Computed values

Ga$_2$MnS$_4$ (space group Pna2$_1$)
functional: r2SCAN
volume per atom: 21.8 Å³/atom
lab value: Ga2MnS4 (C2/c): volume = 20.77 Å³/atom (diffraction)

BiLaPdS$_5$ (space group P2$_1$/c)
functional: r2SCAN+rVV10
volume per atom: 24.3 Å³/atom

BiFO$_6$P$_2$ (space group P2$_1$/c)
functional: r2SCAN+rVV10
volume per atom: 12.9 Å³/atom

HfMnSn$_2$ (space group Cmmm)
functional: r2SCAN
volume per atom: 21.8 Å³/atom

GeMoO$_4$ (space group Cc)
functional: r2SCAN
volume per atom: 10.2 Å³/atom

Ge$_2$La$_2$Pt (space group P4$_2$mc)
functional: PBEsol
volume per atom: 23.9 Å³/atom

SeSn (space group I4/m)
functional: vdW-DF3-opt2
volume per atom: 31.9 Å³/atom
lab value: SeSn (Fm-3m): volume = 27.27 Å³/atom (diffraction)

CMg$_2$N$_2$O (space group R$\bar{3}$m)
functional: r2SCAN+rVV10
volume per atom: 10.0 Å³/atom

Ga$_2$Ni$_2$O$_5$ (space group C2/m)
functional: r2SCAN+U
volume per atom: 9.9 Å³/atom

CaH$_6$Sr$_2$ (space group Pnma)
functional: r2SCAN
volume per atom: 13.8 Å³/atom

BaMg2In2N4 (space group P42/n)
functional: r2SCAN
volume per atom: 15.4 Å³/atom

Ni3ZnAs2 (space group P6/mmm)
functional: r2SCAN
volume per atom: 14.1 Å³/atom

FeGeY (space group P4/nmm)
functional: r2SCAN
volume per atom: 19.2 Å³/atom

As$_2$Se$_2$Te (space group R3m)
functional: r2SCAN+D4
volume per atom: 24.9 Å³/atom

IrScTe (space group F$\bar{4}$3m)
functional: r2SCAN
volume per atom: 20.9 Å³/atom

Sr2CoPdO4 (space group P4/mmm)
functional: r2SCAN+U
volume per atom: 17.3 Å³/atom